| compound | symmetry | system | theory | remark | result | experimental value |
|---|---|---|---|---|---|---|
| SrLu2S4 | Fd-3m | - | MACE-MPA-0 (machine-learned potential) | - | ΔEf -2.06 eV atom⁻¹ | - |
| RePd8 | I4/mmm | - | MACE-MPA-0 (machine-learned potential) | - | bulk modulus 185 GPa | - |
| rhombohedral BaTiO3 | R3m | - | DD-r²SCANH | - | calculated bandgap 4.13 eV | BaTiO3 (P4mm): band gap 3.2 eV |
| AcLu3O4Se2 | Cm | - | DFT (PBEsol) | - | G_VRH 58.11 GPa; isotropic Young's modulus in the Voigt–Reuss–Hill (VRH) scheme 148.4 GPa; highest Gamma-point phonon wavenumber of the calculated cell 521.6 1/cm; enthalpy of mixing ΔH_mix from the P-3m1 end members Ac2O2Se and Lu2O2Se 62.32 meV atom⁻¹; Voigt-Reuss-Hill Poisson ratio ν_VRH 0.277; longitudinal wave speed cL in a polycrystal 4.514 km/s | - |
| InGa2P3 | I-4m2 | - | HSE06 hybrid DFT | - | calculated bandgap 2.05 eV | - |
| V4W | R-3m | - | r2SCAN meta-GGA | - | resistivity ρ at 300 K 22.0 micro-ohm cm | - |
| tetragonal ZrO2 | - | at 5 GPa | r2SCAN meta-GGA | - | volume 11.0 Å3/atom | ZrO2 (P42/nmc) at ambient pressure: volume 11.16 Å³/atom (diffraction) |
| InO | I4/mmm | - | DFT (PBEsol) | - | G_VRH 24.03 GPa; isotropic Young's modulus in the Voigt–Reuss–Hill (VRH) scheme 66.33 GPa; C11 111.5 GPa; C12 104.4 GPa; C13 56.87 GPa | - |
| CsKPb2O3 | C2 | - | DFT (PBEsol) | - | ΔEf -1.26 eV atom⁻¹ | - |
| Ag2Br3Cl | Pm | - | r²SCAN+D3(BJ) | without LO-TO splitting | highest phonon wavenumber at q = 0 (without LO–TO splitting) 231 1/cm | - |
| spinel ZnGa2O4 | Fd-3m | at 1.5 GPa | revPBE0 | - | calculated Eg^dir 5.376 eV | - |
| AgTlO2 | C2/m | - | r²SCAN+D4 | - | volume 16.1 Å3/atom | - |